According to LAK, Co on a lattice site in ruthenium in #225 (1 out of 27) has a N(E) within ~0.4 eV of E_F of 1.102 states/eV per atom. At the DFT (PBE) level, a Br-for-S substitution in Cd4Se3S in #215 (1 out of 4) shows a unit-cell edge length a of 6.193 Å, a mean dopant-site bond length (CN = 4) of 2.961 Å and a change in cell volume per atom of 2.814 %. According to DFT (PBEsol), Ga4SbAs3 in #215 has a V/N of 24.1 A^3/atom. According to MACE-MPA-0 (machine-learned potential), Fe2RuCo3Ni6 in #8 has an enthalpy of formation of 0.05 eV per atom. At the DFT (PBE) level, a film, in (111) orientation, of platinum (t ≈ 9 Å, outermost Pt atoms replaced with Ir) shows a N(E) within ~0.2 eV of E_F of 1.971 states/eV per atom. According to SCAN, a (11-20)-oriented ScGaN2 surface in #156 (5.1 Å thick) has a calculated energy gap of 1.76 eV. At the revTPSS level, a freestanding sheet of Sn2SSe in #26 (3L) (remark: doubtful) shows an ionization energy of 4.17 eV. At the DFT (PBE) level, a (11-20)-oriented Cd3SSeTe surface in #156 (6.5 Å thick) (remark: doubtful: it includes the strain energy of another functional's geometry) shows a surface energy per unit area of 0.24 J m-2. According to r2SCAN meta-GGA, neutral antisite Al on the Ru sublattice in RuRhAgAl in #216 (simulation box of 32 atoms) has an avg. 1NN radial relaxation around the defect (+ outward, − inward) of 0.029 Å and a largest atomic shift in the host crystal of 0.147 Å. At the DFT (PBE) level, a Sn-for-Sb substitution in a sheet of GeBiSbSe4 (1 out of 4) (remark: doubtful: the moment doesn't fit the electron count, so bands are partly filled on this k-mesh) shows a M_tot per cell of 0.778 μ_B and a largest local spin magnetic moment μ_spin of 0.071 μ_B. According to PET-MAD-S 1.6 (machine-learned potential), neutral interstitial C in titanium carbide in #166 (C-rich chemical potentials, 32 atoms per supercell, biaxial ε_∥ = +3% in (111)) has a ΔE_f of 2.31 eV. According to DFT (PBEsol), IrCo in #12 has a unit-cell edge length a of 8.590 Å, a lattice parameter b of 2.634 Å, a cell parameter along the c axis of 4.389 Å, a density of 17.09 g/cm³, an average nearest-neighbour interatomic distance of 2.520 Å and a β (conventional cell) of 100.7 deg. According to DFT-LDA, a (11-20)-oriented Al3BAs4 surface in #160 (7.7 Å thick) has an ionization energy of 5.38 eV. At the DFT (PBEsol) level, a neutral K vacancy (site 2 of 2) in K3TaNb2O9 in #38 (pure-element reservoirs, 30-atom supercell) shows a ΔE_f of 4.50 eV. At the DFT (PBE) level, Pt2S2SeTe in Pm (remark: doubtful: it includes the strain energy of another functional's geometry) shows an enthalpy of formation of -0.33 eV per atom. At the PW91 level, a freestanding sheet of Ge6TeS5 shows an ionization energy of 4.57 eV. According to r2SCAN meta-GGA, Be10HfZr in #191 has a C33 of 288.8 GPa, a C44 of 172.8 GPa, a frequency of the highest optical mode at Γ in the computed cell of 735.6 cm⁻¹, a mixing energy relative to Be5Zr and Be5Hf in the P6/mmm structure of -0.061 meV per atom, a VRH Poisson's ratio of 0.139 and a v_L (polycrystal) of 7.840 km/s. At the DFT (PBEsol) level, Se substituting for I in CsICl2 in R-3m (1 in 8) shows a unit-cell edge length a of 6.193 Å, a cell parameter along the c axis of 12.18 Å, a mean dopant-site bond length (CN = 2) of 2.402 Å and a change in cell volume per atom of -1.320 %. At the DFT (PBE) level, Rb2CaZnBr6 in #225 shows a shear modulus (VRH average) of 10.03 GPa, a Young's modulus (Voigt–Reuss–Hill average) of 26.35 GPa, a C11 of 37.67 GPa, a C12 of 16.39 GPa, a C44 of 9.65 GPa and a frequency of the highest optical mode at Γ in the computed cell of 190.5 cm⁻¹. At the DFT (PBEsol) level, Lu2TaNbO8 in #71 (remark: doubtful) shows an average electron effective mass of 0.94 m_0. At the DFT (PBEsol) level, a Se-for-Cl substitution in Mg2AsCl in #156 ((0001) biaxial strain ε_∥ = -1.2% (ordered-cell indexing), 25% Se) shows a calculated largest eigenvalue gap in the neighborhood of the Fermi level of 1.131 eV and a calculated energy gap between occupied and unoccupied states of 0.000 eV. At the DFT-LDA level, neutral interstitial O in monteponite (cadmium oxide) (32-atom supercell, Cd-rich conditions) (remark: doubtful) shows a ΔE_f of 3.62 eV. At the RPBE level, a (10-10)-oriented wurtzite aluminum arsenide surface in #186 (6.9 Å thick) shows an ionization energy of 5.29 eV. Experiment gives AlAs (F-43m) an ionisation energy of 6 eV. At the GFN1-xTB (tight binding) level, titanium nitride in #139 shows a V/N of 9.2 A^3/atom. Experimentally, TiN (Fm-3m) has a volume of 9.51 Å³/atom (diffraction). According to PET-OMat-S (machine-learned potential), a (110)-oriented WAl4 surface in #87 (13.9 Å thick) has a surface energy per unit area of 1.60 J m-2. At the r2SCAN+D3(BJ)-ATM level, a neutral Si vacancy in Ru2GeSi in P21 (32-atom cell, from the pure elements) (remark: doubtful: it includes the strain energy of another functional's geometry) shows a ΔE_f of 3.32 eV. According to optB86b-vdW, a neutral Cd vacancy (next to 1 S and 3 Te) in Cd4ZnS2Te3 in #8 (pure-element reservoirs, 30-atom supercell) (remark: doubtful: it includes the strain energy of another functional's geometry) has a ΔE_f of 2.21 eV. At the BLYP level, the (100) surface of TiSi in Cmmm (3.6 Å film) shows a calculated energy gap of 0.00 eV. As measured, bulk TiSi (Pnma) has a band gap of 0 eV (metallic, no gap). According to r2SCAN meta-GGA, a freestanding sheet of Mo2VS4Se2 in #8 (2L) has a N(E) within ~0.2 eV of E_F of 0.221 states/eV per atom, a spin polarisation of the electronic states near the Fermi level of -38.37 % and a largest local spin magnetic moment μ_spin of 0.739 μ_B. According to rSCAN, Sn2Si3Ge5 in #8 has an average electron effective mass of 0.13 m_0. According to DFT (PBEsol), a (11-20)-oriented alpha-lithium aluminate surface in #166 (8.5 Å thick) has a calculated min. direct gap of 3.533 eV. At the PBE0@PBE level, a (001)-oriented cubic sodium thiophosphate surface (17.3 Å thick) shows a calculated min. direct gap of 4.241 eV. As measured, bulk Na3PS4 (P-421c) has a band gap of 4.05 eV (powder, UV-vis diffuse reflectance).